Computed values

Formula & Symmetry & System & Functional & Remark & Maximum zone-center phonon frequency (no LO-TO splitting) [1/cm] & expt. \\
\hline
CuInPd4 & P3m1, no. 156 & - & DFT-PBEsol & without LO-TO splitting & 234 & - \\
InAlMo2O8 & P-3m1 & - & DFT-r2SCAN & without LO-TO splitting & 1010 & - \\
MgSO4 (magnesium sulfate) & I-4, no. 82 & - & DFT-PBEsol & without LO-TO splitting & 1131 & MgSO4 (Pnma): highest zone-centre phonon = 1256 cm⁻¹ (powder, Raman spectroscopy) \\
InAs (indium arsenide) & P42/mnm, no. 136 & - & DFT-PBEsol & without LO-TO splitting & 231 & InAs (zinc blende, F-43m): highest zone-centre phonon = 217.3 cm⁻¹ (300 K, Raman) \\
Tl2Se (thallium(I) selenide) & P-3m1, no. 164 & on the lattice of In2Se & DFT-r2SCAN & without LO-TO splitting & 121 & - \\
D019 Co3W & P63/mmc, no. 194 & -1% uniaxial strain along [0001] & PET-OMat-S (machine-learned potential) & without LO-TO splitting & 306 & - \\
BaCoCu2O4 & P4/mmm, no. 123 & on the lattice of SrCoCu2O4 & DFT-PBEsol & without LO-TO splitting & 629 & - \\
LiS2Y & P-3m1, no. 164 & - & SOGGA & without LO-TO splitting & 386 & - \\